Simulation summary

orthorhombic NiCoFe3Mn [Amm2, #38] by LDA -> magnetic moment 1.72 μB per atom
trigonal VTaHf5C3 [P3m1, #156], 3 GPa by PBEsol -> magnetic moment 0.09 μB per atom
orthorhombic GaNiPt4 [Cmmm, #65], AFM stacking of FM (010) layers by r²SCAN -> magnetic moment 0.00 μB per atom
TiFeIrZn [F-43m], spins parallel by HSE06 -> magnetic moment 0.44 μB per atom
orthorhombic NiPd3Fe3Mn [Pmm2, #25] by MS-PBEl -> magnetic moment 1.86 μB per atom
CaBi3Fe3TiO12 [R3], on the lattice of SrBi3Fe3TiO12 by HSE06 -> magnetic moment 0.75 μB per atom
trigonal Ni2SrO6 [P-31m, #162] by TM -> magnetic moment 0.22 μB per atom
monoclinic AlNiCl6 [C2/m, #12], +1.5% (100) biaxial strain by HSEsol -> magnetic moment 0.12 μB per atom
Ta5VPt2 [P-4m2], spins ferromagnetic by WC -> magnetic moment 0.05 μB per atom
α-NiMoO4 [C2/m], +1.6% biaxial strain in the (001) plane by HSE06 -> magnetic moment 0.33 μB per atom
CoNiCu3 [Imm2], at 10 GPa by OFR2 -> magnetic moment 0.39 μB per atom
tetragonal AgEuTeF [P4/nmm, #129], uniaxial strain ε = +3% along [110] by PBEsol+SOC -> magnetic moment 1.74 μB per atom
CoCuO4 [Cmmm], on the lattice of IrCuO4 by r2SCAN-L -> magnetic moment 0.57 μB per atom
gamma-MnS [P63mc], spins up-up-down-down by BLYP -> magnetic moment 0.00 μB per atom
trigonal Ni3Pd3Co4 [P3m1, #156], uniaxial strain ε = -1% along [11-20] by r²SCAN -> magnetic moment 1.09 μB per atom
tetragonal AuNiPd6 [P4/mmm, #123], in the ferromagnetic phase by WC (remark: doubtful) -> magnetic moment 0.20 μB per atom
cubic FeScBa2O6 [Fm-3m, #225] by TASK -> magnetic moment 0.30 μB per atom
tetragonal Ga5Mn2 [P4/mbm, #127], +3.6% (110) biaxial strain by PBEsol -> magnetic moment 0.63 μB per atom; vs observed: unstrained Ga5Mn2 (P4/mbm): saturation moment per atom 0.3871 μB (magnetisation measurement)
rhombohedral FeBr3 (ferric bromide) [R-3, #148], 2 GPa by LDA -> magnetic moment 0.00 μB per atom
cubic Ni7Co [Fm-3m, #225] by LDA -> magnetic moment 0.73 μB per atom
tetragonal Cu4WTi5 [P4/mmm, #123] by r²SCAN -> magnetic moment 0.35 μB per atom
rutile-type nickel(II) fluoride by HSEsol -> magnetic moment 0.00 μB per atom
D023 MnPd3 [I4/mmm], -4.5% biaxial strain in the (001) plane by r²SCAN -> magnetic moment 1.20 μB per atom
tetragonal VRb2Cl2Br4 [I4/mmm, #139], moments aligned ↑↑↓ by rMS-RPBEl -> magnetic moment 0.04 μB per atom
MnCo2Pb [Fm-3m], -0.75% uniaxial strain along [001] by LDA -> magnetic moment 1.26 μB per atom
CuF3 [C2/m], +4.5% shear strain between [010] and [001] by LDA (remark: doubtful: a missing or small moment may come from starting with too little spin, or none) -> magnetic moment 0.00 μB per atom
cubic VKCs2I6 [Fm-3m, #225] by PBEsol -> magnetic moment 0.20 μB per atom
Sr3NbFe2O9 [P-3m1] by HSE06 -> magnetic moment 0.60 μB per atom
rhombohedral VHfCSi [R3m, #160] by TPSS -> magnetic moment 0.15 μB per atom
tetragonal Al2NiRh4Cr [P4/mmm, #123], keeping the CrRh4NiGa2 lattice by TASK -> magnetic moment 0.62 μB per atom
tetragonal CoMnGe [I4mm, #107] by AM05 -> magnetic moment 0.95 μB per atom; vs observed: CoMnGe (Pnma): saturation moment per atom 1.387 μB (polycrystal, 5 K, SQUID magnetometry)
monoclinic MnGeBr4 [C2/m, #12], keeping the MnGeCl4 lattice by rVV10 -> magnetic moment 0.83 μB per atom